PET-OMat-S+D3(BJ) (machine-learned potential) predicts that SiSSe [C2/m, no. 12] (under an applied pressure of 4 GPa) has a volume of 21.4 Å^3/atom.
DFT-r2SCAN gives WPd2Ag [P4/mmm] (+1.5% biaxial strain in the (001) plane) a volume of 15.8 Å^3/atom.
PET-OMAD-S (machine-learned potential) gives NaGeP [R3m, no. 160] a volume of 21.4 Å^3/atom.
HSE03 predicts that Mg2Sc2Cu [I4/mmm, no. 139] (-0.5% uniaxial strain parallel to [100]) has a volume of 21.0 Å^3/atom.
GFN1-xTB (tight binding) predicts that 3R-niobium disulfide [R3m, no. 160] (remark: doubtful: it relaxed to a cell whose proportions differ from the given one's by over 8%) has a volume of 16.0 Å^3/atom.
DFT (LDA) predicts that ordered Al0.75Ga0.25P0.25As0.75 [R3m, no. 160] has a volume of 21.7 Å^3/atom.
DFT-HSE06 predicts that K2AuBr3Cl [Amm2, no. 38] has a volume of 34.2 Å^3/atom.
DFT-PBEsol predicts that LaY2In [P4/mmm, no. 123] has a volume of 29.1 Å^3/atom.
DFT-r2SCAN predicts that Rb3K2AgBi2 [R-3m, no. 166] has a volume of 41.3 Å^3/atom.
PET-MAD-S 1.6+D3(BJ) (machine-learned potential) predicts that tungsten thiotetrachloride [P-1, no. 2] (under an applied pressure of 2 GPa) has a volume of 22.9 Å^3/atom. When WSCl4 (P-1) at ambient pressure is measured, the volume is 26.27 Å³/atom (diffraction).
rigid-ion Morse (force field) predicts that ordered Mg0.8Zn0.2O [R-3m, no. 166] has a volume of 9.4 Å^3/atom.
r2SCAN+rVV10 predicts that ordered LuGaPSb0.5As0.5 [P2, no. 3] has a volume of 22.9 Å^3/atom.
PET-OMAD-S (machine-learned potential) gives LiMgIrSn [F-43m] a volume of 16.0 Å^3/atom.
DFT-HSE06 gives InGa3As2Sb2 [Amm2] (at 2 GPa) a volume of 26.4 Å^3/atom.
DFT-PBEsol predicts that YCu6Sb [P4/mmm, no. 123] has a volume of 14.9 Å^3/atom.
DFT-r2SCAN gives t-lanthanum niobate (-0.8% equibiaxial strain in (001)) a volume of 14.0 Å^3/atom. In experiments on unstrained LaNbO4 (C2/c), the volume is 13.95 Å³/atom (diffraction).
vdW-DF3-opt2 predicts that KBa2ReO6 [Fm-3m, no. 225] has a volume of 16.0 Å^3/atom.
DFT-r2SCAN predicts that ordered CsK0.5Rb0.5O2Cl [Cm, no. 8] has a volume of 28.2 Å^3/atom.
DFT-r2SCAN gives TaMn [Pm-3m] a volume of 14.2 Å^3/atom.
DFT-r2SCAN predicts that LaTeO3F [P-1, no. 2] (+0.5% uniaxial strain parallel to [100]) has a volume of 19.6 Å^3/atom.
PET-OMat-S (machine-learned potential) gives Ga3AlSb3N [Pmm2, no. 25] a volume of 23.8 Å^3/atom.
PET-MAD-S 1.6+D3(BJ) (machine-learned potential) predicts that tetradymite-type Bi2Te2Se has a volume of 32.6 Å^3/atom.
DFT-HSE06 gives WRhPtNi [I-4m2, no. 119] a volume of 13.5 Å^3/atom.
DFT-r2SCAN predicts that B27 titanium monosilicide has a volume of 14.7 Å^3/atom.
DFT-PBEsol gives ordered CdSe0.5Te0.5 [I-42d, no. 122] a volume of 31.0 Å^3/atom.
AM05+SOC predicts that LiBiOSe [P4/nmm, no. 129] (-2.25% equibiaxial strain in (001)) has a volume of 17.1 Å^3/atom.
DFT-r2SCAN predicts that ordered HgW0.5Mo0.5N2 [P-6m2, no. 187] has a volume of 13.0 Å^3/atom.
DFT (LDA) predicts that ordered AlAs0.4Sb0.6 [I-4m2, no. 119] has a volume of 25.8 Å^3/atom.
PET-OMat-S (machine-learned potential) predicts that Ag2Cu [I4/mmm] has a volume of 15.8 Å^3/atom.
PET-MAD-S 1.6 (machine-learned potential) gives ScAlCO [P63mc, no. 186] (-0.8% uniaxial strain parallel to [1-100]) a volume of 11.5 Å^3/atom. When unstrained ScAlCO (R-3m) is measured, the volume is 11.55 Å³/atom (293 K, diffraction).
DFT-HSE06 gives RbCl2F [P4/mmm, no. 123] a volume of 27.9 Å^3/atom.
DFT-HSE06 predicts that Y2RhSi [Amm2, no. 38] has a volume of 21.9 Å^3/atom.